First-principles data

| Formula | Symmetry | Case | measured | Theory | Result |
|---|---|---|---|---|---|
| 2H-tungsten diselenide | P63/mmc, #194 | +0.5% (0001) biaxial strain | WSe2 (2H (Bernal-stacked) bilayer, P63/mmc): hole mass = 0.38 m_e (few layers, 2 layers, scanning SET compressibility) | GLLB-SC | orientationally averaged effective hole mass (harmonic average) 0.829 m_e |
| marcasite-type ruthenium diantimonide | - | - | - | RPBE | wavenumber of the lowest-lying optical phonon at the Brillouin zone centre (negative if imaginary) 84.63 cm^-1 |
| stishovite (silicon dioxide) | - | - | optical gap = 8.75 eV (single crystal, 290 K, optical absorption threshold) | HSE06@PBE | calculated Eg 7.16 eV |
| HfTiGe2 | Cmmm | -1.5% uniaxial strain along [010] | - | DFT-PBE | unit-cell parameter a 3.849 Å; b-axis lattice constant 4.789 Å; unit cell dimension c 7.602 Å; D_calc 8.807 g cm⁻³; mean nearest-neighbour (NN) spacing 2.673 Å; d_min(Hf–first shell) 2.770 Å |
| CaCdZn2O4 | Amm2 | +3% biaxial strain in the (010) plane, other dimensions held | - | DFT-PBEsol | orientationally averaged effective hole mass (harmonic average) 0.555 m_e; strain energy per atom 18.90 meV/atom; mean in-plane normal stress in the tension-positive convention 7.081 GPa |
| tetragonal chromium niobate | I-4m2, #119 | +2% (001) biaxial strain | - | DFT-PBEsol | V/N 12.1 Å³ per atom |
| Tl5VF8 | R-3m | - | - | DFT-r2SCAN | net spin moment 0.14 μB per atom |
| trigonal PbGeCSe | P3m1, #156 | - | - | rev-vdW-DF2 | formation energy 0.35 eV/atom |